NbCrCN in R3m, No. 160 / SCAN / mean Fermi speed 5.751 10⁵ m/s / maximum atom-resolved spin moment 2.461 μB
Mg3SeTe2 in C222 / TPSS (remark: doubtful: it includes the strain energy of another functional's geometry) / enthalpy of formation -0.98 eV atom⁻¹
hexagonal GST147 / rVV10 (remark: without LO-TO splitting) / maximum zone-center phonon frequency (no LO-TO splitting) 159 cm-1
Pb3S2Se in I4/mmm, -0.5% biaxial strain in the (001) plane / revPBE / calculated electronic band gap 0.31 eV
TiFe3O6 (titanium iron oxide) in R3, No. 146, biaxially strained by +1% in the (0001) plane / DFT (LDA) / DOS within ~0.2 eV of E_F 0.527 states/eV per atom / spin polarization near E_F -67.82 % / maximum atom-resolved spin moment 3.360 μB / total energy per atom referenced to zero strain 1.720 meV atom⁻¹ / average in-plane stress (tensile positive) 2.883 GPa
InAgSTe in P1, No. 1 / DFT-HSE06 / calculated electronic band gap 0.78 eV
wurtzite AlSb in P63mc / MACE-MPA-0 (machine-learned potential) / volume per atom 29.9 Å³ per atom; vs lab value: AlSb (F-43m): volume = 28.86 Å³/atom (diffraction)
ordered W0.5Mo0.5NBr in P-6m2, No. 187 / PBE+D3(BJ) / volume per atom 14.5 Å³ per atom